| Compound | Symmetry | Case | Theory | Volume [Å³/atom] | lab value |
|---|---|---|---|---|---|
| Hg₂Cd | I4/mmm | - | PBEsol | 22.5 | - |
| Ti₄Co₇Ge₆ | Im3̄m | - | PBEsol | 12.7 | - |
| beta-tungsten diphosphide | - | +2.4% uniaxial deformation along [100] | PET-OMAD-S (machine-learned potential) | 14.7 | unstrained WP2 (Cmc21): volume = 14.64 Å³/atom (diffraction) |
| AlN | Fm-3m | - | PBE | 8.5 | AlN (P63mc): volume = 10.43 Å³/atom (diffraction) |
| Ta3W2C5 | R-3m | +3% biaxial strain in the (0001) plane | PET-MAD-S 1.6 (machine-learned potential) | 11.1 | - |
| diamond cubic Si | Fd-3m | - | RPBE | 20.9 | volume = 20.02 Å³/atom (298 K, diffraction) |
| platinum | Im3̄m | - | PBE | 15.9 | Pt (Fm-3m): volume = 15.09 Å³/atom (diffraction) |
| GaAlP2 | P3m1 | - | MACE-MPA-0+D3(BJ) (machine-learned potential) | 20.3 | - |
| MgAuGa | P-62m | +2% biaxial strain in the (11-20) plane | r2SCAN | 18.1 | unstrained MgAuGa (P-62m): volume = 17.62 Å³/atom (296 K, diffraction) |
| BaCd2P2 | P-3m1 | - | PBEsol | 24.8 | - |
| NiHgF₃ | Pm3̄m | ↑↓↑↓ spin stacking of (110) planes | LDA | 11.9 | - |
| Pb2MnO3F | P4/nmm | - | PBE+U | 15.0 | - |
| ordered Hg₀.₅Zn₀.₅S | P2 | - | PBEsol | 19.8 | - |
| zinc tin antimonide | I4̄2d | - | r2SCAN | 31.6 | - |
| ordered W₀.₅Mo₀.₅SSe | Pm | +1.5% biaxial strain parallel to (001) | rev-vdW-DF2 | 19.6 | - |
| Cd₂ZnS₂Se | I4̄m2 | - | PBEsol | 23.9 | - |